First-principles data

crystal & space group & system & experiment & method & remark & result \\
\hline
hexagonal RbAg3Cd2 & No. 191 & - & - & r²SCAN & - & net moment 0.00 μB per atom \\
orthorhombic NiIn2O4 & No. 74 & - & - & HSE06 & - & largest atomic moment 1.72 μB; magnetisation 0.00 T; lead of parallel spins over the best other order -4 meV per magnetic atom \\
TmMgIn & P-62m & - & - & r²SCAN & - & volume 24.5 Å³ per atom \\
modderite (CoAs) & - & - & bulk modulus 123 GPa (MnP-type orthorhombic, high-pressure diffraction) & r²SCAN & - & bulk modulus 162 GPa \\
Sc2S3 & Fddd & P on S's site & - & the study of a defect (r2SCAN, against HSE06's band edges) & - & defect's formation energy in mid-gap, under the growth that favours it 1.50 eV \\
Ag2HgSnTe4 & I-4 & - & - & r2SCAN+rVV10 & - & shear modulus 13 GPa; Young's modulus 35 GPa \\
Tb2FeC4 & Ibam & - & - & r2SCAN+rVV10 & 4f moments left out & largest atomic moment 0.59 μB; magnetisation 0.00 T; size of the spin polarisation at Fermi level 0.00 %; lead of parallel spins over the best other order -152 meV per magnetic atom \\
c-BAs & - & - & - & a search for surface states (r2SCAN) & - & computed gap at the face 0.48 eV \\